{"compound": "CsRb3P2Br10", "space_group": "Pmm2", "method": "LDA", "cell volume per atom [Å^3/atom]": 33}
{"compound": "Bi3Sb2Se", "space_group": "Immm", "method": "HSE06", "calculated band gap [eV]": 0.0}
{"compound": "CoPtAg2Al4", "space_group": "P4mm", "method": "SevenNet-l3i5 (machine-learned potential)", "ΔH_f [eV atom⁻¹]": -0.5}
{"compound": "MoSe3", "space_group": "Imma", "method": "r²SCAN", "density of states N(E) averaged over approximately E_F ± 0.2 eV [states/eV per atom]": 0.680}
{"compound": "MoOBr2", "space_group": "C2/m", "system": "at 4 GPa", "method": "rev-vdW-DF2", "density of states N(E) averaged over approximately E_F ± 0.2 eV [states/eV per atom]": 0.374}
{"compound": "ordered Sc2S0.5Se0.5Te2", "space_group": "Cm", "method": "HSE06+D3(BJ)", "calculated minimum vertical band gap [eV]": 1.271, "harmonic mean of the directional hole effective masses [m₀]": 0.304}
{"compound": "Mg-Hf compound MgHf5", "space_group": "P-62m", "system": "constrained to the MgAg5 lattice", "method": "HSE06", "density of states N(E) averaged over approximately E_F ± 0.2 eV [states/eV per atom]": 0.470}
{"compound": "NiPtTe10", "space_group": "C2/m", "method": "r²SCAN", "unit cell dimension a [angstrom]": 10.41, "cell length b [angstrom]": 8.140, "cell length c [angstrom]": 9.821, "density [g/cm3]": 7.172, "mean distance to the closest neighbouring atom [angstrom]": 2.715, "β angle of the conventional unit cell [degrees]": 121.7}
{"compound": "ordered FeGe2Se0.5Te2.5", "space_group": "C2/m", "method": "HSE06", "magnetization M [μB per atom]": 0.6}
{"compound": "Ag3Se4Te", "space_group": "C2/m", "method": "PET-OMAD-S (machine-learned potential)", "ΔH_f [eV atom⁻¹]": 0.0}
{"compound": "Lu-Rh-In compound LuRhIn5", "space_group": "P4/mmm", "system": "constrained to the ScRhIn5 lattice", "method": "PBEsol", "mean distance to the closest neighbouring atom [angstrom]": 2.825, "mean Lu-site bond distance (CN = 14) [angstrom]": 3.221}
{"compound": "Pb2Se6Te", "space_group": "P-31m", "method": "r²SCAN+D3(BJ)", "density [g/cm3]": 7.266, "mean distance to the closest neighbouring atom [angstrom]": 2.887, "mean Pb-site bond distance (CN = 6) [angstrom]": 2.910}
{"compound": "CrIr5", "space_group": "Cmmm", "system": "spins up-up-down", "method": "r²SCAN", "maximum site-projected spin moment [μB]": 2.408}
{"compound": "ordered GeS1.5Te0.5", "space_group": "P3m1", "method": "r²SCAN+rVV10", "density of states N(E) averaged over approximately E_F ± 0.2 eV [states/eV per atom]": 0.350}
{"compound": "O11Sb4Ta2", "space_group": "P-1", "method": "r²SCAN", "harmonic mean of the directional hole effective masses [m₀]": 2.415}
{"compound": "tetragonal barium metatitanate", "system": "uniaxial [110] strain of +1.2%", "method": "CHGNet 0.3.0 (machine-learned potential)", "strain energy per atom [meV atom⁻¹]": 1.206, "uniaxial stress σ (positive in tension) [GPa]": 2.505}
{"compound": "VPt2S2Se4", "space_group": "P3m1", "system": "no spin", "method": "rev-vdW-DF2", "calculated band gap [eV]": 0.0}
{"compound": "As3Ga2In2N", "space_group": "P3m1", "method": "SevenNet-l3i5 (machine-learned potential)", "remark": "without LO-TO splitting", "highest Γ-point phonon frequency [1/cm]": 469}
{"compound": "iron cobalt aluminum carbide Fe2CoAlC", "space_group": "P4/mmm", "method": "PBEsol", "remark": "without LO-TO splitting", "highest Γ-point phonon frequency [1/cm]": 719}
{"compound": "CaO2PbS2Zn2", "space_group": "P3m1", "method": "vdW-DF-cx", "cell volume per atom [Å^3/atom]": 18}
{"compound": "C7H11NO4", "space_group": "P2_1", "system": "1 GPa", "method": "r²SCAN+D3(BJ)", "unit cell dimension a [angstrom]": 4.496, "cell length b [angstrom]": 14.41, "cell length c [angstrom]": 5.336, "density [g/cm3]": 1.680, "mean distance to the closest neighbouring atom [angstrom]": 1.086, "shortest center-to-vertex distance in the N coordination polyhedron [angstrom]": 1.332}
{"compound": "ordered ZrVSi0.25Ge0.75", "space_group": "Pm", "method": "r²SCAN", "cell volume per atom [Å^3/atom]": 17}
{"compound": "tellurium(VI) oxide (TeO3)", "space_group": "R-3c", "method": "HSE06", "calculated band gap [eV]": 3.0, "measured": "band gap = 3.25 eV (VF3-type rhombohedral (phase I, beta-TeO3), powder)"}
{"compound": "FNbO3Rb2", "space_group": "I4mm", "method": "PBEsol", "remark": "without LO-TO splitting", "highest Γ-point phonon frequency [1/cm]": 784}
{"compound": "C8H9NOTe", "space_group": "P-1", "system": "1.5 GPa", "method": "rVV10", "remark": "doubtful", "harmonic mean of the directional hole effective masses [m₀]": 2.783}
{"compound": "As2S2Se", "space_group": "R-3m", "method": "rev-vdW-DF2", "G_H [GPa]": 27.97, "Hill-averaged Young's modulus [GPa]": 68.51, "elastic stiffness constant C11 [GPa]": 116.2, "elastic stiffness constant C12 [GPa]": 33.20, "elastic stiffness constant C13 [GPa]": 21.02}
{"compound": "HfPd2In", "space_group": "P4/mmm", "method": "r²SCAN", "elastic stiffness constant C33 [GPa]": 186.0, "elastic stiffness constant C44 [GPa]": 55.76, "Poisson's ratio (Voigt–Reuss–Hill average)": 0.398, "polycrystalline longitudinal elastic wave velocity v_l [km/s]": 4.069, "polycrystalline shear wave velocity [km/s]": 1.674, "elastic Debye temperature θ_D [K]": 216.7, "measured": "HfPd2In (Heusler, Fm-3m): Debye temperature = 243 K (ceramic, calorimetric, specific heat)"}
{"compound": "Ca-Ti-Ir-Al compound CaTiIrAl", "space_group": "F-43m", "method": "r²SCAN", "G_H [GPa]": 50.26, "Hill-averaged Young's modulus [GPa]": 133.7, "elastic stiffness constant C11 [GPa]": 199.1, "elastic stiffness constant C12 [GPa]": 97.44, "elastic stiffness constant C44 [GPa]": 49.89}
{"compound": "stannous selenide (SnSe)", "system": "nanosheet, in-plane strain: +6%, biaxial", "method": "SevenNet-0 (machine-learned potential)", "remark": "without LO-TO splitting", "highest Γ-point phonon frequency [1/cm]": 171}
{"compound": "gamma-GaSe", "space_group": "R3m", "system": "at 3 GPa", "method": "HSE06+D3", "calculated band gap [eV]": 1.6, "measured": "GaSe (R3m) at ambient pressure: band gap = 2.1 eV (Photoluminescence)"}
{"compound": "PbHg2SeTe2", "space_group": "P3m1", "method": "r²SCAN", "remark": "doubtful: the gap is so narrow that the bands may be inverted", "conduction-band effective mass [m₀]": 0.18}
{"compound": "copper indium antimonide Cu8In2Sb", "space_group": "C2/m", "method": "PBEsol", "cell volume per atom [Å^3/atom]": 15}